- Sn$_2$Si$_3$ in No. 119, neutral tin-on-silicon antisite ($\mathrm{Sn_{Si}}$) (site 1 of 3), supercell size: 30 atoms, chemical potential limit: Si-rich: DFT-r2SCAN ΔE$_f$ -0.38 eV
- ScAlGe(100) slab in No. 129, 3.9-Å-thick slab: DFT-PBEsol specific surface energy 1.35 J/m²
- Ti$_2$MnTe$_6$ in No. 12: r2SCAN+rVV10 DOS near E$_F$ (about ±0.2 eV) 0.396 states/eV per atom, degree of spin polarisation around E$_F$ 51.35 %, largest single-site spin moment (m$_{max}$) 3.714 μB
- CsInBiH in No. 156: AM05 second-order elastic constant C$_{44}$ 10.15 GPa, Poisson's ratio (Hill) 0.260, polycrystalline P-wave velocity 2.391 km/s, S-wave velocity of the polycrystalline material 1.362 km/s, elastic Debye temperature θ$_D$ 139.7 K
- zeta′-Au$_5$Sn: DFT-r2SCAN unit-cell parameter a 5.155 Å, c-axis length 14.38 Å [lab value: a = 5.092, c = 14.333 Å (diffraction)]
- WMoSe$_3$Te in No. 25, neutral selenium interstitial ($\mathrm{Se_{i}}$), 24 atoms/cell: DFT-HSE06 (remark: doubtful: the cells may differ in a second way, such as a distortion that only some of them made, so their differences needn't come from the stated change) calculated widest gap in the density of states around E$_F$ 0.715 eV, calculated occupied-unoccupied gap 0.715 eV
- BaZnSe$_2$(101) slab in No. 84, 8.5-Å-thick slab: EV93 valence band maximum below the vacuum level 5.11 eV
- Ba2Cu3O5 in Immm, (010) surface, 5.9 Å film: MACE-MPA-0 (machine-learned potential) specific surface energy 0.69 J/m²
- In$_6$GaNAs$_6$ in No. 1, neutral arsenic monovacancy ($\mathrm{V_{As}}$) (site 5 of 6), 42 atoms per supercell, pure elements as reference: DFT (LDA) (remark: doubtful: it includes the strain energy of another functional's geometry) ΔE$_f$ 1.57 eV
- SnGe$_7$ in No. 115: SCAN+rVV10 calculated occupied-unoccupied gap 0.000 eV
- CaRhSi in P4/nmm, (100) surface, 10.2 Å film: rev-vdW-DF2 DOS near E$_F$ (about ±0.2 eV) 0.599 states/eV per atom
- BaSi4O9 in P-6c2, Zn substituting for Si (6-fold site), 1 in 8: MACE-MPA-0 (machine-learned potential) substitution energy 7.47 eV
- Ta$_4$Pd(010) slab in No. 69, 9.0-Å-thick slab: DFT-r2SCAN specific surface energy 2.42 J/m²
- CrHfCN in No. 156: PBEsol+DMFT maximum long-time d-shell magnetic moment in the paramagnetic phase 2.590 μB, highest instantaneous on-site magnetic moment of the d electrons 2.955 μB
- Ag$_4$Cu(101) slab in No. 123, 8.4-Å-thick slab: DFT-HSE06 DOS near E$_F$ (about ±0.2 eV) 0.271 states/eV per atom
- MnB$_2$TiO$_6$ in No. 148, neutral titanium-on-manganese antisite ($\mathrm{Ti_{Mn}}$), 40 atoms/cell: r2SCAN+rVV10 total magnetic moment per cell 17 μB, largest single-site spin moment (m$_{max}$) 4.359 μB